At the PET-OMat-S (machine-learned potential) level, GaAlNAs [No. 115] shows a C44 of 57.06 GPa, a Poisson's ratio νH in the Hill approximation of 0.277, a theoretical Vickers hardness (Hv, empirical model) of 7.729 GPa, an isotropic aggregate VP of 5.968 km s⁻¹, a transverse acoustic velocity vT in polycrystalline form of 3.316 km s⁻¹ and an elastic Debye temperature θD of 431.4 K. According to GGA-PBEsol, ZrTiO4 [No. 7] has a frequency of the lowest Γ-point optical mode (negative values denote imaginary frequencies) of 134.2 cm^-1. At the r²SCAN level, FrLuSe2 [R-3m] (+1.6% biaxial strain in the (10-10) plane) shows a frequency of the lowest Γ-point optical mode (negative values denote imaginary frequencies) of 39.99 cm^-1, an ε∞ (isotropic average) of 5.240 and a zero-frequency electronic refractive index (directional average) of 2.289. According to HISS, Ni3SnN [Pm-3m] (remark: doubtful: the k-mesh, or the interpolation on it, may be too coarse) has a density of states within about 0.2 eV of the Fermi energy of 0.389 states/eV per atom. According to HSE, Hf2Ru [P-3m1] has an E_f of -0.36 eV/atom. According to GGA-PBEsol, La2FeZnO6 [No. 148] has a total magnetic moment per atom of 0.20 μ_B/atom. As measured, unstrained Mg3BN3 (P63/mmc) has a volume of 12.46 Å³/atom (diffraction). According to optB88-vdW, Mg3BN3 [P4/mmm] (-0.8% biaxial strain in the (001) plane) has an average volume per atom of 10.9 Å3/atom. At the PET-OMat-S+D3(BJ) (machine-learned potential) level, α-PtO2 [No. 186] (+2% biaxial strain in the (0001) plane) shows an average volume per atom of 12.3 Å3/atom. According to PET-MAD-S 1.6 (machine-learned potential), ZrW2Si6 [No. 21] has a frequency of the lowest Γ-point optical mode (negative values denote imaginary frequencies) of 147.4 cm^-1. At the r²SCAN level, ZrCu6Al [P4/mmm] (on the lattice of ZrNi6Al) shows a density of states within about 0.2 eV of the Fermi energy of 0.473 states/eV per atom. At the r2SCAN+D4+SOC level, RbMgH2F [No. 123] (+2.25% uniaxial strain along [110]) shows an average volume per atom of 13.7 Å3/atom. According to GGA-PBEsol, WRh [No. 129] has a density of 16.30 g/cm³, an avg. NN distance rNN of 2.673 Å, a unit-cell parameter a of 3.831 Å, a unit cell dimension c of 7.960 Å and a mean Rh-site bond distance (CN = 12) of 2.725 Å. According to OFR2, NbRh7 [No. 225] has a density of states within about 0.2 eV of the Fermi energy of 0.979 states/eV per atom. At the r²SCAN level, Y2GeO5 [Cmc21] (+1% biaxial strain in the (001) plane) shows a longest Y bond length in the first coordination shell of 2.458 Å and a perpendicular strain ε⊥ along the (001) normal of -0.478 %. At the GGA-PBEsol level, Hf4AlP [No. 97] shows an average volume per atom of 18.3 Å3/atom. At the GGA-PBEsol level, LaPd4Al3 [R-3m] (remark: without LO-TO splitting) shows a top zone-centre optical mode of 335 cm^-1. At the r²SCAN level, MgAgAsO4 [No. 63] shows a me* of 0.34 mₑ. At the GGA-PBEsol level, Mo4GeSn3 [No. 187] shows an average volume per atom of 17.6 Å3/atom. At the r2SCAN+SOC level, LaLuAg2Cu2Zn6 [No. 44] shows a density of states within about 0.4 eV of the Fermi energy of 0.445 states/eV per atom. According to SCAN+rVV10, TiNbAu [P4/nmm] (at 16 GPa) has a density of states within about 0.2 eV of the Fermi energy of 0.786 states/eV per atom. As measured, BN (hexagonal, P63/mmc) has a highest zone-centre phonon of 1370 cm⁻¹ (Lorentz oscillator parameters from literature infrared data). According to LDA, BN [No. 187] (remark: without LO-TO splitting) has a top zone-centre optical mode of 1398 cm^-1. According to r²SCAN, PdNiO2 [R-3m] (+1% biaxial strain in the (0001) plane, other dimensions held) (remark: without LO-TO splitting) has a top zone-centre optical mode of 616 cm^-1. At the GGA-PBEsol level, KRb3Li2Bi2 [No. 6] shows an average volume per atom of 39.2 Å3/atom. At the GGA-PBEsol level, HfPb2GeO8 [No. 35] (on the lattice of HfSn2GeO8) (remark: without LO-TO splitting) shows a top zone-centre optical mode of 815 cm^-1. According to SCAN+rVV10, BClBrI [P21/m] (at 2 GPa) has an average volume per atom of 27.1 Å3/atom. At the MACE-MPA-0 (machine-learned potential) level, Mg3HgO4 [Imm2] shows an average volume per atom of 12.9 Å3/atom. Experimentally, unstrained BiAlO3 (perovskite, R3c) has a density of 8.201 g/cm³ (from unit-cell volume). Experimentally, unstrained BiAlO3 (trigonal, R3c) has a = 5.375, c = 13.393 Å. According to r²SCAN, rhombohedral BiAlO3 [R3c] (+1.6% biaxial strain in the (11-20) plane) has a unit-cell parameter a of 5.428 Å, a unit cell dimension c of 13.57 Å, a density of 8.265 g/cm³, an avg. NN distance rNN of 1.951 Å, a smallest first-neighbour distance of aluminum of 1.870 Å and a longest Al bond length in the first coordination shell of 2.028 Å. At the evGW@r2SCAN level, Ag2HgBr2I2 [No. 1] shows a computed Eg of 3.23 eV. Measurements on TeO2 (α, P41212) find an optical gap of 3.75 eV. According to HISS, TeO2 [No. 43] has a computed Eg of 5.34 eV. At the r²SCAN level, GeSiO4 [No. 65] (+3% shear strain between [001] and [100]) shows an elastic strain energy of 5.592 meV per atom and a τ of 6.966 GPa. According to GGA-PBEsol, Mg2CdTi3Ru3Ir3 [Imm2] has an E_f of -0.42 eV/atom. According to PET-MAD-S 1.6 (machine-learned potential), MgZn3Se3Te [No. 160] has a C44 of 20.33 GPa, a Poisson's ratio νH in the Hill approximation of 0.300, an isotropic aggregate VP of 4.193 km s⁻¹, a transverse acoustic velocity vT in polycrystalline form of 2.241 km s⁻¹ and an elastic Debye temperature θD of 254.6 K.